Task: estimate the r²SCAN result for NbVN2 (Pmm2).
Answer: lattice constant a 2.769 angstrom, unit-cell edge length b 2.860 angstrom and cell length c 4.923 angstrom

Task: estimate the PBEsol result for the point defect Si(Al) in ordered CuGa0.5Al0.5O2 (No. 164) (site fraction 1/4).
Answer: lattice constant a 2.894 angstrom, cell length c 11.51 angstrom, mean distance between the dopant and its 6 nearest neighbours 1.835 angstrom and relative change in volume per atom 0.087 %

Q: What does PBE give for ScYN2 (No. 156)?
A: The lattice constant a is 3.337 angstrom and the cell length c is 16.33 angstrom.

Q: What does PBE+D3(BJ) give for WMoTe4 (C2/m)?
A: The lattice constant a is 28.06 angstrom, the unit-cell edge length b is 3.498 angstrom, the cell length c is 6.060 angstrom, the D_calc is 9.036 g/cm^3, the average nearest-neighbor distance is 2.718 angstrom and the β (conventional cell) is 102.5 degrees.

Q: What does PBEsol give for a vanadium atom occupying a W lattice site in WGeSi (No. 107) (11.1% V doping)?
A: The lattice constant a is 3.249 angstrom, the cell length c is 8.010 angstrom, the mean distance between the dopant and its 10 nearest neighbours is 2.633 angstrom and the relative change in volume per atom is -0.506 %.

Q: What does PBE give for a thin film exposing the (001) face of AuCu5 (~13 Å slab cut parallel to the {111} planes of the cubic parent structure)?
A: The lattice constant a is 2.711 angstrom, the unit-cell edge length b is 4.535 angstrom, the average nearest-neighbor distance is 2.579 angstrom and the thickness d from the bottommost to the topmost atom is 10.79 angstrom.

Task: estimate the PBEsol result for the point defect Sb(As) in ordered SnAs0.75P0.25 (No. 221) (site fraction 1/12).
Answer: lattice constant a 5.699 angstrom, mean distance between the dopant and its 6 nearest neighbours 2.932 angstrom and relative change in volume per atom 1.407 %

Q: What does r²SCAN give for a vanadium atom occupying a Ti lattice site (next to 3 C and 3 N) in Ti2HfCN2 (No. 156) (25% V doping)?
A: The lattice constant a is 3.094 angstrom, the cell length c is 7.461 angstrom, the mean distance between the dopant and its 6 nearest neighbours is 2.135 angstrom and the relative change in volume per atom is -1.686 %.

In experiments on Si2N2O (Cmc21), a = 8.872, b = 5.492, c = 4.849 Å (diffraction, on the paper's own axes) and the density is 2.84 g/cm³ (sinoite, calculated density).
Q: What does PBE give for Si2N2O (Cmc21)?
A: The lattice constant a is 8.966 angstrom, the unit-cell edge length b is 5.548 angstrom, the cell length c is 4.896 angstrom, the D_calc is 2.733 g/cm^3, the average nearest-neighbor distance is 1.677 angstrom and the shortest nearest-neighbor distance is 1.639 angstrom.

Task: estimate the r2SCAN+D3(BJ) result for HfTaTe4 (No. 10).
Answer: lattice constant a 6.616 angstrom, unit-cell edge length b 3.813 angstrom, cell length c 6.782 angstrom, D_calc 8.441 g/cm^3, average nearest-neighbor distance 2.817 angstrom and mean interatomic distance between tantalum and its 6 nearest neighbouring atoms 2.810 angstrom

Q: What does LDA give for the point defect As(Sn) in Au2AgSn (No. 187) (site fraction 1/8)?
A: The lattice constant a is 4.127 angstrom, the cell length c is 5.518 angstrom, the mean distance between the dopant and its 6 nearest neighbours is 2.643 angstrom and the relative change in volume per atom is -1.056 %.

Task: estimate the PBE result for ordered Ga0.25Al0.75As (No. 6).
Answer: lattice constant a 7.024 angstrom, unit-cell edge length b 4.059 angstrom, cell length c 13.45 angstrom and β (conventional cell) 100.1 degrees

Task: estimate the PBE result for In substituting for Cd (site 3 of 3) in Cd3Hg2Te5 (Cm) (1 in 9).
Answer: lattice constant a 8.192 angstrom, unit-cell edge length b 4.727 angstrom, cell length c 19.26 angstrom, mean distance between the dopant and its 4 nearest neighbours 2.924 angstrom and relative change in volume per atom 1.007 %

Q: What does PBE give for the point defect Al(Sn) (next to 3 Si and 1 Sn) in ordered Sn0.25Ge0.375Si0.375 (No. 1) (site fraction 1/8)?
A: The lattice constant a is 4.124 angstrom, the unit-cell edge length b is 7.167 angstrom, the cell length c is 7.175 angstrom, the mean distance between the dopant and its 4 nearest neighbours is 2.507 angstrom and the relative change in volume per atom is -1.213 %.

Task: estimate the PBE+D3(BJ) result for ordered In0.5Ga0.5Se (No. 156).
Answer: lattice constant a 3.894 angstrom, cell length c 16.26 angstrom, D_calc 5.327 g/cm^3, average nearest-neighbor distance 2.570 angstrom and mean interlayer distance 8.129 angstrom

Task: estimate the PBE result for ZnInAlS4 (R3m).
Answer: lattice constant a 3.953 angstrom, cell length c 32.50 angstrom, D_calc 3.800 g/cm^3, average nearest-neighbor distance 2.407 angstrom and shortest nearest-neighbor distance 2.284 angstrom